compound  symmetry  system  expt.  method  remark  result
tetragonal CuZnCeO4  I4mm, #107  on the lattice of CeCdCuO4  -  r2SCAN  -  average nearest-neighbor distance 2.043 Å; mean bond length between the Zn site and its 8 nearest neighbours 2.589 Å
In2Al2S3Se  Pm  +1.5% biaxial strain in the (010) plane  -  HSE06@PBE  -  calculated band-gap energy 2.11 eV
trigonal NiLiO6I  P312, #149  -  -  PBE  without LO-TO splitting  highest-frequency Γ mode without LO–TO splitting 660 cm-1
monoclinic Cr2CuS4  P2/m, #10  -  -  LDA  doubtful: it includes the strain energy of another functional's geometry  total energy with respect to the Fd-3m structure 108.1 meV per atom
hexagonal La5Ge3  P6_3/mcm, #193  -  -  PBE+D3(BJ)  -  atomic volume 30.0 Å³ per atom
NiCl2  -  two-dimensional crystal  -  r2SCAN+rVV10  -  EA 4.92 eV
tetragonal ordered BaZr0.5Ti0.5O3  P4/mmm, #123  -  -  SevenNet-0 (machine-learned potential)  -  lowest zone-center optical phonon frequency (negative if imaginary) -329.9 cm-1
TaSnSe4  P2/m  +3% uniaxial strain along [001]  -  PBE+D3(BJ)  -  cell parameter a 5.830 Å; lattice constant b 3.611 Å; lattice parameter c 6.976 Å; calculated density 6.963 g/cm3; average nearest-neighbor distance 2.627 Å; distance from selenium to the closest atom in its first coordination shell 2.596 Å
hexagonal BaS  P6_3/mmc, #194  +2.4% uniaxial strain along [1-100]  unstrained BaS (Fm-3m): highest zone-centre phonon 150 cm⁻¹ (infrared reflection TO mode)  PBE+D3  without LO-TO splitting  highest-frequency Γ mode without LO–TO splitting 227 cm-1
orthorhombic Ni3FeMn2  Pmmm, #47  -  -  MEAM (force field)  -  B0 168 GPa
zincblende ZnS  -  -  band gap 3.7 eV (zincblende, 300 K)  GW (G0W0@PBEsol)  -  calculated band-gap energy 3.33 eV
hexagonal Ru6ThLaB4  P6/mmm, #191  -  -  PBEsol  -  atomic volume 13.3 Å³ per atom
orthorhombic SiO2  Ima2, #46  -  SiO2 (phase not stated): band gap 9.0 eV (300 K)  LDA  -  calculated band-gap energy 5.69 eV
orthorhombic Pd2CoTi3Ge3  Amm2, #38  -  -  optB86b-vdW  -  electronic density of states near the Fermi level (within about 0.2 eV) 0.787 states/eV per atom
monoclinic ordered In0.5GaAl0.5O3  Cm, #8  -0.8% biaxial strain in the (001) plane  -  PBE  -  calculated band-gap energy 1.75 eV
Si3Ge2Sn  Imm2  -2.4% uniaxial strain along [100]  -  PBEsol  -  cell parameter a 4.034 Å; lattice constant b 3.933 Å; lattice parameter c 17.27 Å; calculated density 4.221 g/cm3; average nearest-neighbor distance 2.422 Å; distance from silicon to the closest atom in its first coordination shell 2.387 Å
trigonal ordered CuIn0.5Ga0.5O2  P-3m1, #164  -  -  AM05  -  calculated band-gap energy 0.49 eV
trigonal GaBNP  P3m1, #156  at 2 GPa  -  rev-vdW-DF2  -  cell parameter a 2.584 Å; lattice parameter c 8.833 Å; calculated density 4.081 g/cm3; average nearest-neighbor distance 2.038 Å; distance from phosphorus to the closest atom in its first coordination shell 2.584 Å; distance from phosphorus to the furthest atom in its first coordination sphere 2.754 Å
Pd3Cu3Sn2  R-3m  -  -  PBEsol  doubtful: it includes the strain energy of another functional's geometry  enthalpy of formation -0.22 eV per atom
triclinic Si2GeN4  P1, #1  +1% uniaxial strain along [010]  -  r2SCAN  -  static relative permittivity 8.1
rhombohedral ordered NiHf0.5Ti0.5O3  R3, #146  +0.8% biaxial strain in the (0001) plane  -  PBEsol  -  atomic volume 10.5 Å³ per atom
trigonal ordered Mg2Sn0.5Si0.5O4  P3m1, #156  +0.5% uniaxial strain along [0001]  -  LDA  -  calculated Eg^dir 2.871 eV
P-AuBr  -  -1% uniaxial strain along [100]  unstrained AuBr (P42/ncm): volume 28.02 Å³/atom (diffraction)  PBE+D3(BJ)  -  atomic volume 27.2 Å³ per atom
HgI  Fm-3m  -  Hg2I2 (I4/mmm): formation enthalpy -120.9 kJ/mol, or -0.3133 eV/atom (298 K)  SevenNet-0 (machine-learned potential)  doubtful: it includes the strain energy of another functional's geometry  enthalpy of formation -0.13 eV per atom
cubic ordered KTa0.5Nb0.5O3  Fm-3m, #225  -  -  SevenNet-0 (machine-learned potential)  -  enthalpy of formation -2.58 eV per atom
tetragonal HfNb2CN2  I4/mmm, #139  -  -  PET-OMat-S (machine-learned potential)  -  atomic volume 11.5 Å³ per atom
ScAsSe2Te  -  two-dimensional crystal, on the lattice of ScSbSe2Te  -  r2SCAN+D3(BJ)  -  lowest zone-center optical phonon frequency (negative if imaginary) -42.47 cm-1
monoclinic Ni2PdPtGe4  Pm, #6  -  -  revPBE  -  electronic density of states near the Fermi level (within about 0.2 eV) 0.362 states/eV per atom
cubic NiRuTaTi  F-43m, #216  at 2 GPa  -  optB86b-vdW  -  electronic density of states near the Fermi level (within about 0.2 eV) 0.940 states/eV per atom; mean Fermi speed 3.434 10⁵ m/s
tetragonal FeAlLa2O6  P4/mmm, #123  -  -  PET-OMat-S (machine-learned potential)  -  atomic volume 11.3 Å³ per atom
orthorhombic ordered Mg0.75Cd0.125Zn0.125O  Cmmm, #65  -  -  revPBE+D3  -  calculated Eg^dir 2.006 eV
Ni2GeSi  Pmc21  +1.2% biaxial strain in the (001) plane  -  rev-vdW-DF2  -  electronic density of states near the Fermi level (within about 0.2 eV) 0.316 states/eV per atom; strain energy 1.349 meV per atom; average in-plane stress (tensile positive) 2.210 GPa